Computed values

SevenNet-0+D3(BJ) (machine-learned potential) gives HfSn2GeSi2N8 in Cm, #8 (+0.8% uniaxial strain parallel to [001]) a mean atomic volume of 11.1 Å3/atom.
rVV10 gives SnMoS2Se2 in Cm a mean atomic volume of 23.7 Å3/atom.
optB86b-vdW predicts that NiCoGeSi in Pmm2, #25 ((100) in-plane biaxial strain of -1%) (remark: doubtful: it relaxed to a cell whose proportions differ from the given one's by over 8%) has a mean atomic volume of 12.1 Å3/atom.
GGA-PBE predicts that PbRu3O8 in C2/m has a mean atomic volume of 11.9 Å3/atom.
PBE+U gives Cs3VGe2O7 in C2/c a mean atomic volume of 21.5 Å3/atom.
GGA-PBE gives Cu3HgC in Pm-3m (+2.4% biaxial strain in the (001) plane) a mean atomic volume of 13.3 Å3/atom.
GGA-PBE gives Ge2COS in Cc (-1.5% biaxial strain in the (001) plane) a mean atomic volume of 17.7 Å3/atom.
Measurements on Pt3Sn (Pm-3m) find a volume of 16.00 Å³/atom (diffraction). SevenNet-0 (machine-learned potential) predicts that L12 Pt3Sn in Pm-3m has a mean atomic volume of 16.8 Å3/atom.
Experimentally, ScB2 (P6/mmm) has a volume of 10.08 Å³/atom (diffraction). SevenNet-l3i5 (machine-learned potential) predicts that AlB2-type ScB2 in P6/mmm, #191 has a mean atomic volume of 10.1 Å3/atom.
GGA-PBEsol gives AlY2Sc2N5 in R3m, #160 a mean atomic volume of 11.8 Å3/atom.
SevenNet-0 (machine-learned potential) predicts that Mg2Na2CO in R3m, #160 has a mean atomic volume of 15.6 Å3/atom.
When MoB2 (P6/mmm) is measured, the volume is 8.14 Å³/atom (diffraction). LDA predicts that α-MoB2 in P6/mmm has a mean atomic volume of 8.5 Å3/atom.
PET-OMAD-S (machine-learned potential) predicts that Ni3Au2Cd3 in Pmmm has a mean atomic volume of 15.1 Å3/atom.
Measurements on unstrained CuAl2 (I4/mcm) find a volume of 14.96 Å³/atom (diffraction). PET-MAD-S 1.6 (machine-learned potential) predicts that CuAl2 in P-3m1, #164 (+1% uniaxial strain parallel to [1-100]) has a mean atomic volume of 14.3 Å3/atom.
GGA-PBEsol gives PtRh5B6 in R32, #155 ((0001) in-plane biaxial strain of -0.5%) a mean atomic volume of 10.1 Å3/atom.
PET-OMat-S (machine-learned potential) gives Ni4ZrCaGe4 in C2/m, #12 ((100) in-plane biaxial strain of -1%) a mean atomic volume of 15.6 Å3/atom.
SevenNet-l3i5 (machine-learned potential) gives HfSnPb2O6 in P4mm, #99 a mean atomic volume of 14.4 Å3/atom.
LDA gives LiScZr2O6 in C2/m a mean atomic volume of 13.7 Å3/atom.
r²SCAN+D3(BJ)-ATM predicts that Au2LiKS2 in Amm2, #38 ((001) in-plane biaxial strain of +1.6%) has a mean atomic volume of 24.4 Å3/atom.
r²SCAN+D3(BJ) gives Mo3TaS5Te3 in Pm, #6 (+1.6% uniaxial strain parallel to [100]) a mean atomic volume of 21.1 Å3/atom.
PET-OMat-S (machine-learned potential) gives Ni3Si in Fm-3m, #225 a mean atomic volume of 10.8 Å3/atom.
GGA-PBEsol gives Zn3CdO4 in I-42m, #121 a mean atomic volume of 12.8 Å3/atom.
SCAN predicts that NbLuO4 in P-4m2, #115 has a mean atomic volume of 11.1 Å3/atom.
PET-MAD-S 1.6 (machine-learned potential) gives Ti8CN3 in P2/m, #10 (+4.5% uniaxial strain parallel to [010]) a mean atomic volume of 12.8 Å3/atom.
GGA-PBEsol gives TiGeSiO6 in P2, #3 ((001) in-plane biaxial strain of -1%) a mean atomic volume of 16.6 Å3/atom.
GGA-PBE predicts that Mo3Ti3SiGe2 in P-62m, #189 has a mean atomic volume of 15.6 Å3/atom.
GGA-PBE gives LiCuH2 in R-3m (started as R-3m) a mean atomic volume of 8.9 Å3/atom.
In experiments on unstrained GaInO3 (P63/mmc), the volume is 11.42 Å³/atom (diffraction). r²SCAN predicts that GaInO3 in R3c, #161 (+1.6% uniaxial strain parallel to [11-20]) has a mean atomic volume of 11.1 Å3/atom.
GGA-PBEsol gives Zn4AgMn3 in Cmmm, #65 a mean atomic volume of 13.4 Å3/atom.
GGA-PBE predicts that Sn2Cd3Ag3 in Pmm2, #25 has a mean atomic volume of 22.0 Å3/atom.
PBE+U gives Cr2CaGe2O8 in P-3c1, #165 a mean atomic volume of 15.1 Å3/atom.
GGA-PBEsol predicts that TlSbZr2O6 in Amm2, #38 has a mean atomic volume of 14.3 Å3/atom.